(NH4)2CuBr4·2H2O (P42/mnm): theory against experiment

Volume. Calculations give 12.04 Å³/atom with r²SCAN+rVV10. In the lab it is 12.20 Å³/atom (diffraction).